Calculations on BaAu2Al2 in P4/nmm, No. 129 with MACE-MPA-0 (machine-learned potential) yield an elastic constant C44 of 30.73 GPa, a highest zone-centre vibration of the computed cell of 236.5 cm⁻¹, a Poisson's ratio (Hill average) of 0.307, a longitudinal speed of sound in a polycrystal of 3.408 km/s, a transverse speed of sound in a polycrystal of 1.799 km/s and an elastic Debye temperature of 209.6 K.
Calculations on MoWAg2CuAl3 in P4mm, No. 99 (1/1 SL) with EAM (force field) yield an elastic constant C44 of 47.97 GPa, a highest zone-centre vibration of the computed cell of 278.2 cm⁻¹, a Poisson's ratio (Hill average) of 0.345, a longitudinal speed of sound in a polycrystal of 4.150 km/s, a transverse speed of sound in a polycrystal of 2.020 km/s and an elastic Debye temperature of 266.1 K.
Calculations on Nb3TaTiMo2 in R-3m, No. 166 (2/2 SL) with PET-OMat-S (machine-learned potential) yield an elastic constant C44 of 47.56 GPa, a Poisson's ratio (Hill average) of 0.415, a longitudinal speed of sound in a polycrystal of 4.814 km/s, a transverse speed of sound in a polycrystal of 1.833 km/s and an elastic Debye temperature of 239.4 K.
Calculations on MnIr2Co in P4/mmm, No. 123 with SevenNet-0 (machine-learned potential) yield an elastic constant C44 of 97.61 GPa, a Poisson's ratio (Hill average) of 0.362, a longitudinal speed of sound in a polycrystal of 4.479 km/s, a transverse speed of sound in a polycrystal of 2.084 km/s and an elastic Debye temperature of 298.9 K.
With MACE-MPA-0 (machine-learned potential), we obtain for Zn4SeTe3 in R3m, No. 160 an elastic constant C44 of 18.34 GPa, a highest zone-centre vibration of the computed cell of 204.2 cm⁻¹, a Poisson's ratio (Hill average) of 0.305, a longitudinal speed of sound in a polycrystal of 3.759 km/s, a transverse speed of sound in a polycrystal of 1.990 km/s and an elastic Debye temperature of 217.3 K.
With Stillinger-Weber (force field), we obtain for Zn4SSeTe2 in I-4 an elastic constant C44 of 41.62 GPa, a Poisson's ratio (Hill average) of 0.322, a longitudinal speed of sound in a polycrystal of 4.926 km/s, a transverse speed of sound in a polycrystal of 2.524 km/s and an elastic Debye temperature of 288.4 K.
With SevenNet-0 (machine-learned potential), we obtain for Hf2Cu3 in P4/nmm, No. 129 an elastic constant C44 of 33.31 GPa, a highest zone-centre vibration of the computed cell of 205.2 cm⁻¹, a Poisson's ratio (Hill average) of 0.407, a longitudinal speed of sound in a polycrystal of 3.939 km/s, a transverse speed of sound in a polycrystal of 1.560 km/s and an elastic Debye temperature of 209.1 K.
With PET-OMat-S (machine-learned potential), we obtain for TiCrMo2C2N2 in P-3m1, No. 164 (2/2 SL) an elastic constant C44 of 200.3 GPa, a Poisson's ratio (Hill average) of 0.240, a longitudinal speed of sound in a polycrystal of 8.902 km/s, a transverse speed of sound in a polycrystal of 5.204 km/s and an elastic Debye temperature of 806.4 K.
Calculations on YInAl2 in P4/mmm, No. 123 with PET-OMat-S (machine-learned potential) yield an elastic constant C44 of 42.18 GPa, a Poisson's ratio (Hill average) of 0.241, a longitudinal speed of sound in a polycrystal of 4.812 km/s, a transverse speed of sound in a polycrystal of 2.810 km/s and an elastic Debye temperature of 334.5 K.
With DFT (PBEsol), we obtain for WZ InP an elastic constant C44 of 26.50 GPa, a Poisson's ratio (Hill average) of 0.293, a Vickers hardness (empirical estimate) of 4.827 GPa, a longitudinal speed of sound in a polycrystal of 4.787 km/s, a transverse speed of sound in a polycrystal of 2.589 km/s and an elastic Debye temperature of 292.7 K. Measurements on InP (F-43m) find a longitudinal speed of sound of 5.16 km/s. Measurements on InP (cubic, F-43m) find a Debye temperature of 420 K (300 K). Measurements on InP (zinc blende, F-43m) find a microindentation hardness of 430 kgf/mm² (20 g load, PMT-3 microhardness tester). Measurements on InP (zincblende, F-43m) find a Poisson's ratio of 0.369 (single crystal, 300 K, stress and transverse strain within {111} plane, from measured elastic constants, ultrasonic wave velocities) and a transverse speed of sound of 3.1 km/s (300 K).
Calculations on TiMoCu in P4/nmm, No. 129 with SevenNet-l3i5 (machine-learned potential) yield an elastic constant C44 of 45.37 GPa, a Poisson's ratio (Hill average) of 0.368, a longitudinal speed of sound in a polycrystal of 5.087 km/s, a transverse speed of sound in a polycrystal of 2.325 km/s and an elastic Debye temperature of 317.2 K.
With PET-OMAD-S (machine-learned potential), we obtain for SrPb2 in P-3m1, No. 164 an elastic constant C44 of 21.10 GPa, a Poisson's ratio (Hill average) of 0.327, a longitudinal speed of sound in a polycrystal of 2.381 km/s, a transverse speed of sound in a polycrystal of 1.207 km/s and an elastic Debye temperature of 124.6 K.
Calculations on Fe2CuCo2NiCd2 in P-4m2 with SevenNet-l3i5 (machine-learned potential) (remark: doubtful: it relaxed to a cell whose proportions differ from the given one's by over 8%) yield an elastic constant C44 of 55.96 GPa, a highest zone-centre vibration of the computed cell of 222.6 cm⁻¹, a Poisson's ratio (Hill average) of 0.418, a longitudinal speed of sound in a polycrystal of 4.289 km/s, a transverse speed of sound in a polycrystal of 1.613 km/s and an elastic Debye temperature of 228.1 K.
With PET-OMat-S (machine-learned potential), we obtain for Sc4RuCo in I422 an elastic constant C44 of 9.99 GPa, a Poisson's ratio (Hill average) of 0.388, a longitudinal speed of sound in a polycrystal of 4.858 km/s, a transverse speed of sound in a polycrystal of 2.079 km/s and an elastic Debye temperature of 260.3 K.
With PET-OMat-S (machine-learned potential), we obtain for Fe4MnCoPt2 in P-6m2, No. 187 (1/1 SL) an elastic constant C44 of 37.90 GPa, a Poisson's ratio (Hill average) of 0.377, a longitudinal speed of sound in a polycrystal of 4.958 km/s, a transverse speed of sound in a polycrystal of 2.203 km/s and an elastic Debye temperature of 316.7 K.
With MACE-MPA-0 (machine-learned potential), we obtain for MgCo2Zn3Sn2 in P3m1, No. 156 an elastic constant C44 of 34.41 GPa, a highest zone-centre vibration of the computed cell of 273.1 cm⁻¹, a Poisson's ratio (Hill average) of 0.334, a longitudinal speed of sound in a polycrystal of 4.505 km/s, a transverse speed of sound in a polycrystal of 2.251 km/s and an elastic Debye temperature of 297.1 K.
Calculations on SrPt2SnSi in P4/nmm, No. 129 with PET-MAD-S 1.6 (machine-learned potential) yield an elastic constant C44 of 41.03 GPa, a highest zone-centre vibration of the computed cell of 351.2 cm⁻¹, a Poisson's ratio (Hill average) of 0.348, a longitudinal speed of sound in a polycrystal of 3.896 km/s, a transverse speed of sound in a polycrystal of 1.879 km/s and an elastic Debye temperature of 229.9 K.
With PET-MAD-S 1.6 (machine-learned potential), we obtain for SrPdAu4 in P-6m2, No. 187 an elastic constant C44 of 35.48 GPa, a Poisson's ratio (Hill average) of 0.355, a longitudinal speed of sound in a polycrystal of 3.325 km/s, a transverse speed of sound in a polycrystal of 1.575 km/s and an elastic Debye temperature of 191.5 K.
With SevenNet-0 (machine-learned potential), we obtain for Zr3Ru2Ir in P4/mmm an elastic constant C44 of 35.51 GPa, a highest zone-centre vibration of the computed cell of 176.0 cm⁻¹, a Poisson's ratio (Hill average) of 0.447, a longitudinal speed of sound in a polycrystal of 4.531 km/s, a transverse speed of sound in a polycrystal of 1.399 km/s and an elastic Debye temperature of 181.5 K.
With MACE-MPA-0 (machine-learned potential), we obtain for Ga2AlBP3Sb in P3m1 (1 + 1 superlattice) an elastic constant C44 of 27.63 GPa, a highest zone-centre vibration of the computed cell of 437.1 cm⁻¹, a Poisson's ratio (Hill average) of 0.335, a Vickers hardness (empirical estimate) of 4.242 GPa, a longitudinal speed of sound in a polycrystal of 5.317 km/s and a transverse speed of sound in a polycrystal of 2.647 km/s.
Calculations on LiCuAl2S4 in I-4, No. 82 with PET-OMat-S (machine-learned potential) yield an elastic constant C44 of 40.22 GPa, a highest zone-centre vibration of the computed cell of 424.1 cm⁻¹, a Poisson's ratio (Hill average) of 0.299, a longitudinal speed of sound in a polycrystal of 6.120 km/s, a transverse speed of sound in a polycrystal of 3.276 km/s and an elastic Debye temperature of 406.6 K.
With PET-MAD-S 1.6 (machine-learned potential), we obtain for Hf6Ge2N in P-31m, No. 162 an elastic constant C44 of 56.42 GPa, a highest zone-centre vibration of the computed cell of 414.0 cm⁻¹, a Poisson's ratio (Hill average) of 0.320, a longitudinal speed of sound in a polycrystal of 3.953 km/s, a transverse speed of sound in a polycrystal of 2.036 km/s and an elastic Debye temperature of 251.8 K.
Calculations on SrMg3Ag2 in P6/mmm, No. 191 with PET-OMat-S (machine-learned potential) yield an elastic constant C44 of 21.81 GPa, a Poisson's ratio (Hill average) of 0.304, a longitudinal speed of sound in a polycrystal of 3.853 km/s, a transverse speed of sound in a polycrystal of 2.046 km/s and an elastic Debye temperature of 233.8 K.
With PET-OMAD-S (machine-learned potential), we obtain for AlB2 in P6/mmm, No. 191 an elastic constant C44 of 26.81 GPa and a Poisson's ratio (Hill average) of 0.262.
Calculations on TaNbB4 in P6/mmm, No. 191 (2/2 SL) with PET-OMAD-S (machine-learned potential) yield an elastic constant C44 of 221.8 GPa, a Poisson's ratio (Hill average) of 0.212, a longitudinal speed of sound in a polycrystal of 7.276 km/s, a transverse speed of sound in a polycrystal of 4.397 km/s and an elastic Debye temperature of 693.9 K.
With DFT (PBEsol), we obtain for Pt3Rh3Mg4In2 in P4/mmm (1 + 1 superlattice) an elastic constant C44 of 93.42 GPa, a Poisson's ratio (Hill average) of 0.312, a longitudinal speed of sound in a polycrystal of 4.536 km/s, a transverse speed of sound in a polycrystal of 2.369 km/s and an elastic Debye temperature of 316.1 K.
Calculations on CaFe2Ni3 in P6/mmm with SevenNet-0 (machine-learned potential) yield an elastic constant C44 of 51.88 GPa, a Poisson's ratio (Hill average) of 0.317, a longitudinal speed of sound in a polycrystal of 5.587 km/s, a transverse speed of sound in a polycrystal of 2.893 km/s and an elastic Debye temperature of 396.3 K.
With PET-OMat-S (machine-learned potential), we obtain for NbRu2Ti in P4/mmm, No. 123 an elastic constant C44 of 74.47 GPa, a highest zone-centre vibration of the computed cell of 246.9 cm⁻¹, a Poisson's ratio (Hill average) of 0.358, a longitudinal speed of sound in a polycrystal of 5.739 km/s, a transverse speed of sound in a polycrystal of 2.696 km/s and an elastic Debye temperature of 363.2 K.
Calculations on CuAu-type CuInSe2 with PBEsol+D3(BJ) yield an elastic constant C44 of 30.30 GPa, a Poisson's ratio (Hill average) of 0.359, a longitudinal speed of sound in a polycrystal of 4.058 km/s, a transverse speed of sound in a polycrystal of 1.903 km/s and an elastic Debye temperature of 223.1 K. Experiment gives CuInSe2 (I-42d) a Poisson's ratio of 0.35 (polycrystal, 295 K, from pulse-echo speeds of sound). Experiment gives CuInSe2 (chalcopyrite, I-42d) a Debye temperature of 218 K. Experiment gives CuInSe2 (diamond-like, I-42d) a longitudinal speed of sound of 3.77 km/s (literature experiment) and a transverse speed of sound of 2.1 km/s (literature experiment).
With PET-OMat-S+D3(BJ) (machine-learned potential), we obtain for Y4C2SeS in R3m (1 + 1 superlattice) an elastic constant C44 of 52.93 GPa, a Poisson's ratio (Hill average) of 0.243, a longitudinal speed of sound in a polycrystal of 5.946 km/s, a transverse speed of sound in a polycrystal of 3.463 km/s and an elastic Debye temperature of 427.4 K.
With DFT (PBEsol), we obtain for ZrSnSe4 in I-4 an elastic constant C44 of 9.42 GPa, a Poisson's ratio (Hill average) of 0.298, a longitudinal speed of sound in a polycrystal of 2.153 km/s, a transverse speed of sound in a polycrystal of 1.156 km/s and an elastic Debye temperature of 123.1 K.
Calculations on Hf2Zr2MnFe3 in P4/mmm (4 + 4 superlattice) with MACE-MPA-0 (machine-learned potential) yield an elastic constant C44 of 57.51 GPa, a Poisson's ratio (Hill average) of 0.282, a longitudinal speed of sound in a polycrystal of 4.838 km/s, a transverse speed of sound in a polycrystal of 2.667 km/s and an elastic Debye temperature of 352.6 K.